Calculated properties

ordered Pt$_4$NiZn$_{0.5}$Hg$_{0.5}$ (I4/mmm, no. 139) by PBEsol → mean atomic volume 14 A^3/atom
CuAlTe$_2$ (Pm, no. 6) by r2SCAN+D3(BJ) → mean atomic volume 26 A^3/atom
C40 NbGe$_2$ by vdW-DF3-opt1 → mean atomic volume 16 A^3/atom
Sc2AsTe (C2/m) by r²SCAN → mean atomic volume 23 A^3/atom
Ag$_2$O$_3$ (Fdd2, no. 43) by PBEsol → mean atomic volume 12 A^3/atom [expt.: volume = 12.36 Å³/atom (diffraction)]
normal spinel MgAl$_2$O$_4$, uniaxially strained by -3% along [111] by r²SCAN → mean atomic volume 9 A^3/atom [expt.: unstrained MgAl2O4 (Fd-3m): volume = 9.45 Å³/atom (diffraction)]
HfSSe (P3m1, no. 156), under 1.5 GPa pressure by rVV10 → mean atomic volume 23 A^3/atom
GaAl3 (C2/m) by PET-MAD-S 1.6 (machine-learned potential) → mean atomic volume 16 A^3/atom